Compound; Space group; Case; expt.; Method; Remark; Result
WMoTe4; P-3m1, trigonal; biaxial ε_∥ = -0.75%, (0001) plane; -; rev-vdW-DF2; -; "E_strain 1.447 meV atom⁻¹; mean biaxial stress (tension positive) -1.174 GPa"
Cs2NaFeF6; Fm-3m, cubic; -; -; HSE; -; calculated bandgap energy 5.1 eV
NiAgAl2; R-3m, rhombohedral; -; -; MACE-MPA-0 (machine-learned potential); -; "stiffness matrix element C44 30.85 GPa; ν_VRH 0.340; longitudinal wave velocity of the polycrystalline aggregate 4.878 km/s; transverse acoustic velocity v_T in polycrystalline form 2.402 km/s; Debye temperature Θ_D from the average sound velocity 328.2 K"
CdSnSSe; P4/mmm, tetragonal; P = 3 GPa; -; LDA; -; "N(E) within ~0.2 eV of E_F 0.178 states/eV per atom; mean Fermi speed 7.828 10⁵ m/s"
PbZnTe2; R-3m; at 1 GPa; -; LDA; -; calculated bandgap energy 0.0 eV
w-aluminum nitride; -; shear strain of +1.2% between the [0001] and [1-100] directions; unstrained AlN (hexagonal, P63mc): static permittivity 8.9 (at 1 MHz); GGA-PBE; -; static relative permittivity 9
WMoS3Se; P3m1, trigonal; -; -; WC; -; calculated bandgap energy 0.7 eV
Zn3S2Se; P3m1; +3% biaxial strain in the (0001) plane; -; r²SCAN; -; relative change in the (0001) interplanar spacing -1.728 %
CdZnBr4; -; atomically thin sheet; -; GGA-PBEsol; -; effective mass of electrons 0.34 m_e
Fe2Pt3Ni3; P4mm, tetragonal; uniaxial strain ε = +1% along [001]; -; GGA-PBE; -; "N(E) within ~0.2 eV of E_F 0.886 states/eV per atom; spin polarisation near the Fermi level -58.98 %; largest local magnetic moment (spin contribution) 3.038 Bohr magnetons"
CuSnF6; R-3, rhombohedral; -; -; PBE+U; -; magnetization M 0.1 Bohr magnetons per atom
hexagonal zinc(II) selenide; -; biaxial ε_∥ = +2%, (0001) plane; unstrained ZnSe (zinc blende, F-43m): highest zone-centre phonon 205 cm⁻¹ (powder, 300 K, Raman scattering); Stillinger-Weber (force field); without LO-TO splitting; highest-frequency Γ mode without LO–TO splitting 331 1/cm
PtNiTe2; R3m; +2.25% biaxial strain in the (0001) plane; -; LDA; -; V/N 21 Å3/atom
MoWB2; I41md, tetragonal; lattice parameters set to MoCrB2 values; -; GGA-PBE; -; "average nearest-neighbor distance 2.036 Å; average distance from the W site to its 6 nearest neighbors 2.258 Å"
beta-quartz GeO2; P6222; -; -; r²SCAN; doubtful; orientationally averaged effective hole mass (harmonic average) 3.505 m_e
CoRh; P4/mmm, tetragonal; P = 12 GPa; -; RPBE; -; V/N 12 Å3/atom